DFT results

We ran WC on perovskite barium zirconium sulfide and found that its theoretical band gap is 0.95 eV. When BaZrS3 (Pnma) is measured, the band gap is 1.92 eV (single crystal, 295 K, band-to-band photoluminescence). When a neutral Se-on-Mo antisite in NbMoS2Se2 in P-6m2 (24-atom cell, from the pure elements) is calculated with rev-vdW-DF2, the formation energy is 4.88 eV. When the neutral point defect Ga_As (next to 1 Ga and 3 In) in In4Ga3As7 in P1 (28-atom supercell, elemental reference states) is calculated with PBEsol, the formation energy is 1.85 eV. We ran LDA on the (100) surface of GaSn in I-4m2 (16.6 Å film) (remark: doubtful: it includes the strain energy of another functional's geometry) and found that its surface energy is 0.50 J/m². When the neutral point defect V_N in ordered Sc0.5In0.5N in R-3m (28-atom supercell under +1.6% (0001) biaxial strain ({111} of the parent cubic lattice), pure-element chemical potentials) is calculated with r2SCAN (remark: doubtful: it includes the strain energy of another functional's geometry), the formation energy is 3.45 eV. We ran HSE03 on defect chalcopyrite cadmium thioaluminate in I-4 and found that its theoretical band gap is 3.88 eV. Experimentally, it has a band gap of 4.2 eV (tetragonal, approximate). When the neutral point defect V_P (site 1 of 6) in In5AlP6 in P3m1 (36-atom supercell, elemental reference states) is calculated with PBE (remark: doubtful), the formation energy is 2.30 eV. We ran MACE-MPA-0+D3(BJ) (machine-learned potential) on the (100) surface of GaAl4As5 in I-4 (9.0 Å film) and found that its surface energy is 1.33 J/m². We ran HSE06@PBE on a free-standing 2D crystal of ordered TlCl0.5I0.5 in Amm2 (layer number N = 1) (remark: doubtful) and found that its ionization energy is 5.26 eV. We ran PBE+D3 on InAl2BSb4 in R3m (remark: doubtful) and found that its density of states within about 0.4 eV of the Fermi level is 0.072 states/eV per atom. We ran PBEsol+D3 on the wurtzite aluminium phosphide(10-10) surface (10.0 Å thick film) and found that its theoretical band gap is 1.77 eV. Experiment gives bulk AlP (zincblende, F-43m) a band gap of 2.45 eV (298 K, indirect). When the (010) surface of orthorhombic CaCl2 in Pnnm (9.6 Å film) is calculated with HSE06@PBE, the electron affinity is 2.04 eV. We ran PBE on the (110) surface of anatase TiO2 in I41/amd (9.3 Å film) and found that its ionization energy is 6.68 eV. Experiment gives TiO2 (anatase, I41/amd) an ionisation energy of 7.3 eV (valence band maximum relative to vacuum). We ran PET-MAD-S 1.6 (machine-learned potential) on Nb3CN2 in Amm2 and found that its volume is 11.8 Å³ per atom. When a free-standing 2D crystal of alpha-tin monoselenide (2 monolayers) is calculated with rev-vdW-DF2, the ionization energy is 4.52 eV. When SnSe (orthorhombic (GeS-type, Pnma)) is measured, the ionisation energy is 4.92 eV ((100) face, XPS secondary cut-off). When the ordered Zr0.5Ti0.5O2(100) surface in Pmma (5.8 Å thick film) is calculated with PBEsol, the mean distance to the nearest neighbour is 1.914 Å, the distance between the film's outermost nuclei is 4.969 Å and the shortest distance between two atoms is 1.790 Å.